DFT results

Within PBEsol, orthorhombic LaZn₂In in Pmma is found to have an electronic DOS in a window of about ±0.2 eV centered on the Fermi energy of 0.370 states/eV per atom and an energy difference ΔE with respect to the Cmcm phase of 31.03 meV per atom.

Within PBEsol, trigonal ordered SrCd₀.₅Zn₀.₅OSe in P3m1 is found to have a bulk elastic modulus of 59 GPa.

Within PBEsol, tetragonal Tl₂TeCl₄I₂ in I4/m is found to have an atomic volume of 32 Å^3/atom.

tetragonal FePt₂Ni in P4/mmm (sheared by +6.75% between the [110] and [001] axes) was studied in r²SCAN, where its avg. NN distance rNN equals 2.588 Å, its shortest Ni–X distance (X in the first shell) equals 2.588 Å and its maximum first-shell bond length around nickel equals 2.727 Å.

Within HSEsol, hexagonal Ta₂GaC in P6₃/mmc (under 15 GPa) is found to have an atomic volume of 13 Å^3/atom.

orthorhombic Co₂Ni₃Si₁₀ in Immm (biaxially strained by +2.4% in the (001) plane) was studied in MACE-MPA-0 (machine-learned potential), where its atomic volume equals 14 Å^3/atom.

Within PET-OMat-S (machine-learned potential), cubic Hf₃AuN in Pm-3m is found to have a Voigt–Reuss–Hill shear modulus of 74.94 GPa, an isotropic Young's modulus in the Voigt–Reuss–Hill (VRH) scheme of 196.2 GPa, a c11 of 300.1 GPa, a c12 of 106.8 GPa, a c44 of 63.16 GPa and a νH of 0.309.

vacancy-ordered double perovskite cesium hexabromotellurate was studied in r²SCAN, where its νH equals 0.261, its speed of sound (longitudinal, polycrystalline) equals 2.171 km/s, its transverse elastic wave velocity in the polycrystal equals 1.234 km/s and its ΘD (elastic) equals 121.9 K.

Within r²SCAN, monoclinic Pt₃Co₄Ni in Pm is found to have an electronic DOS in a window of about ±0.2 eV centered on the Fermi energy of 0.808 states/eV per atom, a spin polarization ratio near the Fermi energy of -67.39 % and a highest spin moment of any atom of 2.079 μ_B.

Within TM, orthorhombic ordered In₀.₆Ga₀.₄As₀.₆Sb₀.₄ in Imm2 ([010] axis strained uniaxially by +3%) is found to have a calculated energy band gap of 0.0 eV.

C6HBr2N3O6 in C2 (at 1.5 GPa) was studied in HLE17, where its calculated direct gap Eg,dir equals 2.537 eV.

triclinic LaPtO₄ in P-1 was studied in PET-OMat-S (machine-learned potential), where its lowest q = 0 optical phonon frequency ν_opt (minus sign if imaginary) equals 25.30 cm⁻¹.

Y2CoNi4Si3 in P-4m2 (at 4 GPa) was studied in PBEsol, where its relative change in volume ΔV/V0 equals -2.473 %.

trigonal ordered Cd₀.₃₇₅Hg₀.₂₅Zn₀.₃₇₅S in P3m1 was studied in PET-MAD-S 1.6+D3(BJ) (machine-learned potential), where its lowest q = 0 optical phonon frequency ν_opt (minus sign if imaginary) equals 15.76 cm⁻¹.

Within HSE06, cubic KSbN₂ in Fd-3m is found to have a calculated energy band gap of 1.5 eV.

Within HSE06, tetragonal Ba₄Bi₂S in I4/mmm (remark: doubtful: two programs disagree under PBEsol) is found to have a conduction-band effective mass of 0.12 m₀.

trigonal WTiSi₂C₄ in P3m1 (P3m1 ordering, 30% unlike pairs) was studied in PET-OMAD-S (machine-learned potential), where its c44 equals 42.57 GPa, its highest zone-center phonon frequency of the computed cell equals 794.3 cm⁻¹, its total energy minus that of the P3m1 configuration in which 20% of pairs are unlike equals 13.46 meV per atom, its νH equals 0.334, its speed of sound (longitudinal, polycrystalline) equals 7.098 km/s and its transverse elastic wave velocity in the polycrystal equals 3.548 km/s.

Co4Pd3 in C2/m (no spin) was studied in BEEF-vdW (remark: doubtful: it includes the strain energy of another functional's geometry), where its energy difference ΔE relative to the calculation started from ferromagnetic (FM) order equals 432.0 meV per Co atom.

Within AM05, rhombohedral Na₂Mn₃Cl₈ in R-3m (parallel magnetic moments) is found to have an atomic volume of 24 Å^3/atom. In experiments on Na2Mn3Cl8 (R-3m), the volume is 24.19 Å³/atom (diffraction).

orthorhombic GeClF₃ in Cmc2₁ (under 3 GPa) was studied in HSE06+D3 (remark: doubtful), where its direction-averaged hole mass mh (harmonic mean) equals 3.480 m₀.

Within LDA, monoclinic ordered ZnS₀.₅Se₀.₂₅Te₀.₂₅ in Pm (-2.4% biaxial strain parallel to (001), zero out-of-plane strain) is found to have a calculated energy band gap of 0.7 eV.

tetragonal MgNa₂SnS₄ in P-42m was studied in HSE06, where its calculated direct gap Eg,dir equals 2.825 eV.

Within r²SCAN, monoclinic Na₄Y₂ScInS₈ in C2/m (biaxially strained by +3% in the (100) plane) is found to have an atomic volume of 23 Å^3/atom.

Within HSE06+D3(BJ), hexagonal tin(IV) selenide in P6₃/mmc is found to have a calculated energy band gap of 0.0 eV. Experiment gives SnSe2 (CdI2 type (C6), P-3m1) a band gap of 1.0 eV (indirect).

hexagonal NaFeH₃ in P6₃/mmc (up-up-down-down magnetic structure) was studied in LDA, where its net magnetization equals 0.0 Bohr magnetons per atom.

Within PBEsol, monoclinic Pt₃Pd₄Sn in C2/m is found to have an atomic volume of 15 Å^3/atom.

Within r²SCAN, monoclinic CsIBr in Cm (Cm ordering, 100% unlike pairs) is found to have an atomic volume of 53 Å^3/atom.

CaSi2O5 in C2/c (on the lattice of CaGe2O5) was studied in PBEsol (remark: doubtful), where its direction-averaged hole mass mh (harmonic mean) equals 2.536 m₀.

hexagonal LuScH₂Br₄ in P-62m was studied in DD-r²SCANH, where its calculated energy band gap equals 4.7 eV.

Within MACE-MPA-0 (machine-learned potential), tetragonal NpRu₂Si₂ in I4/mmm is found to have a Voigt–Reuss–Hill shear modulus of 49.20 GPa, an isotropic Young's modulus in the Voigt–Reuss–Hill (VRH) scheme of 132.1 GPa, a c11 of 177.3 GPa, a c12 of 139.6 GPa, a c13 of 99.47 GPa and a c33 of 226.0 GPa.

Within RS-DDH, monoclinic Mg₄WTe₃O₁₆ in C2 (-3% biaxial strain parallel to (001), zero out-of-plane strain) is found to have a calculated direct gap Eg,dir of 5.330 eV.

Within HISS, Mg4S2I3Br in Cm (remark: doubtful) is found to have a conduction-band effective mass of 0.41 m₀.